Simulation summary

We ran MACE-MPA-0 (machine-learned potential) on Cd2As2O7 [Fd-3m] and found that its arithmetic mean of the Voigt and Reuss shear moduli is 88.23 GPa, its polycrystalline Young's modulus (Hill) is 227.3 GPa, its C11 is 291.4 GPa, its C12 is 122.5 GPa, its C44 is 90.87 GPa and its Voigt-Reuss-Hill Poisson ratio ν_VRH is 0.288.

When Cu4AgNi [Pm] is calculated with SevenNet-l3i5 (machine-learned potential), the arithmetic mean of the Voigt and Reuss shear moduli is 35.74 GPa and the polycrystalline Young's modulus (Hill) is 98.47 GPa.

When BiPb2 [P6_3/mmc] is calculated with PET-OMAD-S (machine-learned potential), the arithmetic mean of the Voigt and Reuss shear moduli is 3.96 GPa, the polycrystalline Young's modulus (Hill) is 11.54 GPa, the C11 is 56.13 GPa, the C12 is 54.41 GPa, the C13 is 24.21 GPa and the C33 is 85.58 GPa.

When Ga5PAs4 [Cm] is calculated with MACE-MPA-0 (machine-learned potential), the arithmetic mean of the Voigt and Reuss shear moduli is 36.62 GPa, the polycrystalline Young's modulus (Hill) is 93.33 GPa, the Voigt-Reuss-Hill Poisson ratio ν_VRH is 0.274, the Vickers hardness H_V from an empirical formula is 5.529 GPa, the polycrystalline P-wave velocity is 4.905 km s⁻¹ and the transverse acoustic velocity v_T in polycrystalline form is 2.735 km s⁻¹.

When In4TeSe2S [P3m1] is calculated with PBE+D3(BJ), the arithmetic mean of the Voigt and Reuss shear moduli is 14.58 GPa, the polycrystalline Young's modulus (Hill) is 37.02 GPa, the C11 is 60.71 GPa, the C12 is 20.38 GPa and the C13 is 13.71 GPa.

When In2Ag9Au [Cmmm] is calculated with PET-MAD-S 1.6 (machine-learned potential), the arithmetic mean of the Voigt and Reuss shear moduli is 24.91 GPa, the polycrystalline Young's modulus (Hill) is 67.78 GPa, the Voigt-Reuss-Hill Poisson ratio ν_VRH is 0.361, the polycrystalline P-wave velocity is 3.267 km s⁻¹, the transverse acoustic velocity v_T in polycrystalline form is 1.526 km s⁻¹ and the Debye temperature from elastic constants is 194.9 K.

When SnMgCSe [R3m] is calculated with LDA, the arithmetic mean of the Voigt and Reuss shear moduli is 13.29 GPa, the polycrystalline Young's modulus (Hill) is 36.76 GPa, the C11 is 92.40 GPa, the C12 is 46.73 GPa, the C13 is 24.54 GPa and the C33 is 95.05 GPa.

We ran PET-OMat-S (machine-learned potential) on ε-FeSi [P2_13] and found that its arithmetic mean of the Voigt and Reuss shear moduli is 138.1 GPa, its polycrystalline Young's modulus (Hill) is 342.1 GPa, its C11 is 380.0 GPa, its C12 is 137.1 GPa, its C44 is 150.5 GPa and its Voigt-Reuss-Hill Poisson ratio ν_VRH is 0.238. When it is measured, the shear modulus is 116.5 GPa (ultrasonic interferometry with synchrotron X-rays), the Young's modulus is 310 GPa, the C11 is 316.7 GPa (single crystal, 300 K), the C12 is 112.9 GPa (single crystal, 292.8 K, ultrasonic pulse-echo) and the C44 is 139.2 GPa (single crystal, 6.5 K, ultrasonic pulse-echo).

We ran PET-OMat-S (machine-learned potential) on Mo2ZrHfN4 [C2] and found that its arithmetic mean of the Voigt and Reuss shear moduli is 139.2 GPa, its polycrystalline Young's modulus (Hill) is 357.6 GPa, its Γ-point frequency of the computational cell's topmost phonon branch is 630.7 cm⁻¹ and its E_rel (reference: Pmm2 ordering, 46% unlike pairs) is -107.7 meV per atom.

When Cd2SiGeO6 [R-3] is calculated with PET-OMat-S (machine-learned potential), the arithmetic mean of the Voigt and Reuss shear moduli is 95.85 GPa and the polycrystalline Young's modulus (Hill) is 247.4 GPa.

We ran PET-OMat-S (machine-learned potential) on awaruite (FeNi3) and found that its arithmetic mean of the Voigt and Reuss shear moduli is 95.16 GPa, its polycrystalline Young's modulus (Hill) is 238.5 GPa, its C11 is 237.9 GPa, its C12 is 122.8 GPa, its C44 is 133.3 GPa and its Voigt-Reuss-Hill Poisson ratio ν_VRH is 0.253. When FeNi3 (Pm-3m) is measured, the C11 is 246 GPa (298 K), the C12 is 148 GPa (298 K) and the C44 is 124 GPa (298 K).

We ran PET-OMat-S (machine-learned potential) on B2 RhAl [Pm-3m] and found that its arithmetic mean of the Voigt and Reuss shear moduli is 92.50 GPa, its polycrystalline Young's modulus (Hill) is 238.7 GPa, its C11 is 288.4 GPa, its C12 is 140.1 GPa, its C44 is 107.3 GPa and its Voigt-Reuss-Hill Poisson ratio ν_VRH is 0.290.

We ran PET-OMat-S (machine-learned potential) on Li2AgAu [Fm-3m] and found that its arithmetic mean of the Voigt and Reuss shear moduli is 10.94 GPa, its polycrystalline Young's modulus (Hill) is 30.52 GPa, its C11 is 49.50 GPa, its C12 is 47.98 GPa, its C44 is 32.89 GPa and its Voigt-Reuss-Hill Poisson ratio ν_VRH is 0.395.

We ran PET-OMat-S (machine-learned potential) on Ru2CoPtSi8 [R3m] and found that its arithmetic mean of the Voigt and Reuss shear moduli is 39.22 GPa, its polycrystalline Young's modulus (Hill) is 108.8 GPa, its C11 is 205.2 GPa, its C12 is 125.2 GPa, its C13 is 145.1 GPa and its C33 is 217.9 GPa.

When SnTiCa2O6 [P4/mmm] is calculated with PBEsol, the arithmetic mean of the Voigt and Reuss shear moduli is 95.07 GPa, the polycrystalline Young's modulus (Hill) is 241.4 GPa, the C11 is 299.2 GPa, the C12 is 135.7 GPa and the C13 is 93.07 GPa.

We ran MACE-MPA-0 (machine-learned potential) on CuAu-ordered GaInP2 and found that its arithmetic mean of the Voigt and Reuss shear moduli is 36.21 GPa, its polycrystalline Young's modulus (Hill) is 93.48 GPa, its C11 is 126.9 GPa, its C12 is 38.44 GPa, its C13 is 57.81 GPa and its C33 is 108.5 GPa.

We ran MACE-MPA-0 (machine-learned potential) on Fe2Co2Pd [R3m] and found that its arithmetic mean of the Voigt and Reuss shear moduli is 56.91 GPa, its polycrystalline Young's modulus (Hill) is 153.6 GPa, its C11 is 299.8 GPa, its C12 is 133.9 GPa, its C13 is 94.05 GPa and its C33 is 292.6 GPa.

We ran PBE+D3 on Cd2HgTe3 [P3m1] and found that its arithmetic mean of the Voigt and Reuss shear moduli is 10.60 GPa, its polycrystalline Young's modulus (Hill) is 29.04 GPa, its C11 is 55.72 GPa, its C12 is 30.51 GPa, its C13 is 26.39 GPa and its C33 is 56.45 GPa.

When AlGa4InAs6 [Cm] is calculated with PET-OMat-S (machine-learned potential), the arithmetic mean of the Voigt and Reuss shear moduli is 35.02 GPa and the polycrystalline Young's modulus (Hill) is 87.68 GPa.

We ran MACE-MPA-0 (machine-learned potential) on NiRu [P4/mmm] and found that its arithmetic mean of the Voigt and Reuss shear moduli is 112.0 GPa, its polycrystalline Young's modulus (Hill) is 292.9 GPa, its C11 is 379.5 GPa, its C12 is 189.4 GPa, its C13 is 203.5 GPa and its C33 is 333.3 GPa.

We ran PET-OMat-S (machine-learned potential) on Cd2Pt2FeCr [R3m] (remark: not the ground state) and found that its arithmetic mean of the Voigt and Reuss shear moduli is 7.22 GPa, its polycrystalline Young's modulus (Hill) is 21.11 GPa, its C11 is 122.2 GPa, its C12 is 97.15 GPa, its C13 is 96.69 GPa and its C33 is 89.62 GPa.

When cubic PbTiO3 [Pm-3m] (started as Pmmm) is calculated with PBE, the arithmetic mean of the Voigt and Reuss shear moduli is 91.02 GPa, the polycrystalline Young's modulus (Hill) is 232.2 GPa, the relative energy vs. the P4mm polymorph is 41.22 meV per atom, the Voigt-Reuss-Hill Poisson ratio ν_VRH is 0.276 and the polycrystalline P-wave velocity is 6.041 km s⁻¹. When PbTiO3 (P4mm) is measured, the Young's modulus is 81 GPa (298 K). When PbTiO3 (tetragonal perovskite, P4mm) is measured, the Poisson's ratio is 0.2.

We ran PET-OMAD-S (machine-learned potential) on GaP [F-43m] (in the unit cell of InP) and found that its arithmetic mean of the Voigt and Reuss shear moduli is 35.16 GPa, its polycrystalline Young's modulus (Hill) is 68.98 GPa, its C11 is 62.85 GPa, its C12 is 1.80 GPa, its C44 is 38.64 GPa and its Voigt-Reuss-Hill Poisson ratio ν_VRH is -0.019. Measurements on unstrained GaP (zincblende, F-43m) find a shear modulus of 58 GPa (isotropic polycrystal average), a Young's modulus of 142.9 GPa (isotropic polycrystal average) and a Poisson's ratio of 0.307.

When NiCoGeSi [Pmm2] is calculated with SevenNet-l3i5 (machine-learned potential), the arithmetic mean of the Voigt and Reuss shear moduli is 45.72 GPa, the polycrystalline Young's modulus (Hill) is 125.6 GPa, the Voigt-Reuss-Hill Poisson ratio ν_VRH is 0.374, the polycrystalline P-wave velocity is 5.556 km s⁻¹, the transverse acoustic velocity v_T in polycrystalline form is 2.492 km s⁻¹ and the Debye temperature from elastic constants is 362.4 K.

We ran MACE-MPA-0 (machine-learned potential) on Mg2GeSiO6 [R3] and found that its arithmetic mean of the Voigt and Reuss shear moduli is 105.6 GPa, its polycrystalline Young's modulus (Hill) is 263.9 GPa, its C11 is 372.1 GPa, its C12 is 131.6 GPa, its C13 is 70.49 GPa and its C33 is 309.6 GPa.

We ran MACE-MPA-0 (machine-learned potential) on BiSbAs2O10 [P-1] and found that its arithmetic mean of the Voigt and Reuss shear moduli is 28.78 GPa and its polycrystalline Young's modulus (Hill) is 73.50 GPa.

We ran GFN1-xTB (tight binding) on SnSi7 [P-43m] and found that its arithmetic mean of the Voigt and Reuss shear moduli is 39.57 GPa, its polycrystalline Young's modulus (Hill) is 102.8 GPa, its C11 is 124.5 GPa, its C12 is 65.48 GPa, its C44 is 48.14 GPa and its Voigt-Reuss-Hill Poisson ratio ν_VRH is 0.299.

When FeCo2Mn [Pmmm] is calculated with PET-OMat-S (machine-learned potential), the arithmetic mean of the Voigt and Reuss shear moduli is 110.5 GPa, the polycrystalline Young's modulus (Hill) is 248.3 GPa, the Voigt-Reuss-Hill Poisson ratio ν_VRH is 0.124, the polycrystalline P-wave velocity is 5.349 km s⁻¹, the transverse acoustic velocity v_T in polycrystalline form is 3.505 km s⁻¹ and the Debye temperature from elastic constants is 521.2 K.

We ran PBEsol on FeSi-type RuSi and found that its arithmetic mean of the Voigt and Reuss shear moduli is 110.4 GPa, its polycrystalline Young's modulus (Hill) is 285.8 GPa, its C11 is 330.4 GPa, its C12 is 181.6 GPa and its C44 is 143.9 GPa.

When ZnHg4S5 [I-4m2] is calculated with r2SCAN, the arithmetic mean of the Voigt and Reuss shear moduli is 17.25 GPa, the polycrystalline Young's modulus (Hill) is 47.37 GPa, the C11 is 90.19 GPa, the C12 is 38.23 GPa and the C13 is 56.18 GPa.

We ran PET-OMat-S (machine-learned potential) on TiSiC2 [R3m] and found that its arithmetic mean of the Voigt and Reuss shear moduli is 66.61 GPa, its polycrystalline Young's modulus (Hill) is 177.0 GPa, its C11 is 315.5 GPa, its C12 is 99.15 GPa, its C13 is 92.91 GPa and its C33 is 347.7 GPa.

When SnSiO4 [C222_1] is calculated with SevenNet-l3i5 (machine-learned potential), the arithmetic mean of the Voigt and Reuss shear moduli is 15.97 GPa, the polycrystalline Young's modulus (Hill) is 29.46 GPa, the Voigt-Reuss-Hill Poisson ratio ν_VRH is -0.077, the polycrystalline P-wave velocity is 2.989 km s⁻¹, the transverse acoustic velocity v_T in polycrystalline form is 2.188 km s⁻¹ and the Debye temperature from elastic constants is 270.6 K.